When Fe1 Mn1 Ni3 Pt3 (P-4m2, tetragonal) is calculated with PBEsol, the volume is 12.7 Å^3/atom.
Experimentally, Co2Si (Pnma) has a formation enthalpy of -123 kJ/mol (powder, 298 K, Knudsen effusion mass spectrometry). We ran LDA on Co2Si (Fm-3m) and found that its ΔHf is -0.29 eV/atom.